DFT results

According to optB88-vdW, SiSe2 (Ibam) (at 8 GPa) has a computed band gap Eg of 0.26 eV. Experiment gives SiSe2 (phase not stated) at ambient pressure a band gap of 2.4 eV.

At the PBE level, HfZrGeSiO8 (I-4) shows a V/N of 10.3 A^3/atom.

At the PET-OMAD-S (machine-learned potential) level, NiCu2Zn (P4/mmm) shows a V/N of 11.4 A^3/atom. When it is measured, the volume is 12.01 Å³/atom (diffraction).

At the PBEsol level, wurtzite CdTe (-1% biaxial strain in the (0001) plane) shows a V/N of 33.8 A^3/atom. Measurements on unstrained CdTe (F-43m) find a volume of 34.01 Å³/atom (diffraction).

At the r²SCAN+D3(BJ) level, Cd2ZnCl6 (P-3m1) (remark: doubtful) shows an orientationally averaged effective hole mass (harmonic average) of 1.658 m₀.

At the MACE-MPA-0 (machine-learned potential) level, IrNi3Ge2Si2 (Pm) shows a V/N of 13.5 A^3/atom.

At the PBE level, Sr3MgNb2O9 (P-3m1) (+0.5% uniaxial strain along [11-20]) shows a mean transverse strain ε_trans of -0.123 %.

According to PBE+U, Rb3TiF7 (P4/mbm) (-1.5% uniaxial strain along [100]) (remark: doubtful) has an orientationally averaged effective hole mass (harmonic average) of 5.039 m₀.

At the SevenNet-0 (machine-learned potential) level, ZrSiC2 (P63mc) shows an incompressibility of 183 GPa.

At the PBEsol level, RuIr (P-6m2) (-0.5% biaxial strain in the (10-10) plane) shows a unit-cell edge length c of 4.285 Å, a ρ of 17.93 g/cm3, a mean nearest-neighbour (NN) spacing of 2.650 Å, a shortest Ir–neighbor distance in the first coordination shell of 2.650 Å, a longest center-to-vertex distance in the Ir coordination polyhedron of 2.711 Å and a lattice strain perpendicular to the (10-10) planes of 0.317 %.

According to PBE, ordered InP0.5Sb0.5 (R3m) has an incompressibility of 45 GPa.

At the LDA level, AlB3N2As2 (Pmm2) shows a V/N of 13.0 A^3/atom.

According to MACE-MPA-0 (machine-learned potential), CuAlCr4S8 (F-43m) (-1% biaxial strain in the (111) plane) has an E(ε) − E(0) of 1.825 meV atom⁻¹ and an average in-plane stress (tensile positive) of -1.672 GPa.

At the optB86b-vdW level, Pt2CoCu9 (P4/mmm) shows a computed band gap Eg of 0.00 eV.

At the MACE-MPA-0+D3(BJ) (machine-learned potential) level, fluorite-type SrCl2 (+1.5% shear strain between [110] and [001]) shows an E(ε) − E(0) of 0.198 meV atom⁻¹ and a τ of 0.151 GPa.

At the AM05+U level, Li3Fe3PdO8 (R-3m) (+1.6% biaxial strain in the (0001) plane, other dimensions held) shows a largest single-site spin moment (m_max) of 4.274 μ_B.